K2NbSbO6 (#139) was studied in HSE06, where its high-frequency relative permittivity equals 4.24, its frequency of the lowest-lying optic mode at the zone centre equals 122 cm-1, its maximum zone-center phonon frequency with LO-TO splitting equals 878 cm-1 and its mean infrared-active phonon frequency equals 168 cm-1.
Within r²SCAN+rVV10, Tl3(BH4)Br2 (#44) is found to have a total magnetic moment per atom of 0.00 μB/atom.
In experiments on PbSeO4 (P21/c), the band gap is 4.3 eV (powder, diffuse reflectance). PbSeO4 (#31) was studied in r2SCAN, where its calculated direct band gap equals 3.96 eV.
Within HSE06, PbBiO2Cl (#63) is found to have a total magnetic moment per atom of 0.00 μB/atom.
Within r2SCAN, NaIn2GaF6 (#225) is found to have an electronic contribution to the dielectric constant from r2SCAN of 3.35.
Na2PdCuH6 (#225) was studied in r2SCAN, where its ω_log (r2SCAN) equals 94.8 meV, its r2SCAN London penetration depth λ_L in the clean limit equals 42 nm, its clean-limit coherence length (r2SCAN) equals 228 nm, its Fermi-surface variation of the superconducting energy gap Δ calculated with r2SCAN equals 16 % and its electron–phonon coupling constant times mean square phonon energy in r2SCAN equals 6292 meV².
Ra2TiSnO6 (#225) was studied in G0W0@r²SCAN, where its calculated G0W0 band gap to which the spectrum is shifted equals 4.52 eV and its calculated E_g^QP (G₀W₀) equals 4.52 eV.
Measurements on Tl2CdSiTe4 (I-42m) find a density of 7.075 g/cm³ (tetragonal, X-ray density). Tl2CdSiTe4 (#121) was studied in r²SCAN+rVV10, where its mass density equals 6.99 g/cm3, its formation energy ΔE_cp relative to the most competing phases equals -20 meV/atom and its crystal binding energy relative to isolated atoms equals 2.96 eV/atom.
Within r²SCAN+D3, ArCl2 (Ibam) is found to have a total magnetic moment per atom of 0.00 μB/atom.
Within r²SCAN+rVV10, InGa2AsTe3 (Cm) is found to have a mass density of 5.61 g/cm3, a formation energy ΔE_cp relative to the most competing phases of 42 meV/atom and a crystal binding energy relative to isolated atoms of 3.12 eV/atom.
Within r2SCAN, PbGeTa2S4 (P-3m1) is found to have a total magnetic moment per atom of 0.00 μB/atom.
AcNiGe2Si (#107) (compare: mixture) was studied in BEEF-vdW, where its BEEF-vdW formation energy equals -0.549 eV/atom, its standard deviation σ_BEEF of the formation energy E_f equals 0.135 eV/atom, its ensemble error estimate for the energy with respect to the mixture of competing phases equals 32 meV/atom and its fraction of ensemble samples in which its formation from the competing phases is energetically favourable equals 52 %.
Ba3Hg2O5 (P-3m1) was studied in r²SCAN+rVV10, where its E_f equals -2.00 eV/atom.
Within DD-r²SCANH with spin-orbit coupling, Ca2PbBr6 (#162) is found to have a calculated energy gap of 4.67 eV.
NbSBr3 (#5) was studied in HSE06, where its calculated direct band gap equals 2.86 eV.
Within r²SCAN+rVV10, TlSbO3 (#163) is found to have an E_f of -1.43 eV/atom.
Within r2SCAN, 1T-Li2NiO2 is found to have a mass density of 4.20 g/cm3, a formation energy ΔE_cp relative to the most competing phases of 30 meV/atom and a crystal binding energy relative to isolated atoms of 4.35 eV/atom.
Ge2As (#166) was studied in HSE06, where its calculated energy gap equals 0.00 eV.
Within r²SCAN+rVV10, KAcSiTe4 (#4) is found to have a mean atomic volume of 36.8 Å³/atom.
Na2TlBi (#225) was studied in r2SCAN, where its mass density equals 6.82 g/cm3 and its crystal binding energy relative to isolated atoms equals 2.01 eV/atom.
In experiments on K2S2O7 (C2/c), the volume is 14.95 Å³/atom (diffraction). K2S2O7 (#5) was studied in r2SCAN, where its mean atomic volume equals 16.5 Å³/atom.
Within HSE06, thortveitite-type Mg2P2O7 is found to have a calculated direct band gap of 7.80 eV.
Within a fit to the RPA's screening (on r²SCAN's bands), zinc-blende AlAs is found to have a range-separation parameter of 1.17 Å⁻¹.
PtAlSi (#216) was studied in PBE, where its total magnetic moment per atom equals 0.00 μB/atom.